Simulation summary

At the optB86b-vdW level, SmCrO3 (Pnma) (remark: 4f moments left out) shows a spin moment of Cr of 2.23 μB.

According to r2SCAN, BiCu3O2(SeO3)2Cl francisite has a formation energy of -0.93 eV/atom.

At the optB86b-vdW level, L21 Ni2HfGa shows a net magnetic moment of 0.00 μB/atom.

At the r2SCAN level, chalcopyrite ZnSiAs2 (I-42d, #122) shows a static dielectric constant of 12.5.

According to optB86b-vdW, D022 NbAl3 has a lattice constant a of 3.840 Å and a lattice constant c of 8.609 Å. When NbAl3 (I4/mmm) is measured, a = 3.832, c = 8.597 Å (D0_22, polycrystal, about 0.9 at.% Ni dissolved, X-ray diffraction).

According to revPBE, anatase TiO2 (I4_1/amd, #141) has a highest phonon at Γ with LO-TO splitting of 798 cm⁻¹.

At the HSE06 level, CaPtO3 (Cmcm, #63) shows a volume of 11.3 Å³/atom. As measured, CaPtO3 (Cmcm) has a volume of 11.40 Å³/atom (diffraction).

According to PBE, CsOH (Cmc2_1, #36) has a lattice constant a of 4.448 Å, a lattice constant b of 11.759 Å and a lattice constant c of 4.552 Å.